trigonal Y<sub>3</sub>AsTe<sub>2</sub> (P-3m1, No. 164), +0.75% (0001) biaxial strain
functional: r2SCAN+SOC
volume: 28 Å³ per atom

Ga2AlPBi2 (Imm2)
functional: PBEsol
volume: 27 Å³ per atom

cubic ordered Mo<sub>0.75</sub>W<sub>0.25</sub> (Pm-3n, No. 223)
functional: r2SCAN+SOC
volume: 16 Å³ per atom

monoclinic KLiSnS<sub>2</sub> (C2/m, No. 12), under 2 GPa pressure
functional: HSE06
volume: 24 Å³ per atom

monoclinic BaSrAg<sub>2</sub>SbAs (C2/m, No. 12)
functional: HSE06
volume: 28 Å³ per atom

alpha-TeO<sub>2</sub>, -3% (110) biaxial strain
functional: SevenNet-l3i5 (machine-learned potential)
volume: 15 Å³ per atom
experiment: unstrained TeO2 (P41212): volume = 14.70 Å³/atom (diffraction)

monoclinic K<sub>2</sub>GeBr<sub>4</sub> (C2/m, No. 12), -0.5% (001) biaxial strain
functional: PET-MAD-S 1.6 (machine-learned potential)
volume: 32 Å³ per atom

tetragonal LaOBr (P4/nmm, No. 129)
functional: PET-MAD-S 1.6+D3(BJ) (machine-learned potential)
volume: 21 Å³ per atom
experiment: volume = 21.31 Å³/atom (diffraction)

SrSnPbTe3 (Imm2)
functional: r2SCAN+SOC
volume: 35 Å³ per atom

cubic MnRuPtAl (F-43m, No. 216)
functional: PET-OMat-S (machine-learned potential)
volume: 14 Å³ per atom

cubic ScRhCuZn (F-43m, No. 216)
functional: OFR2
volume: 15 Å³ per atom

orthorhombic HfTa<sub>2</sub>NbC<sub>4</sub> (Pmmm, No. 47)
functional: PET-OMAD-S (machine-learned potential)
volume: 11 Å³ per atom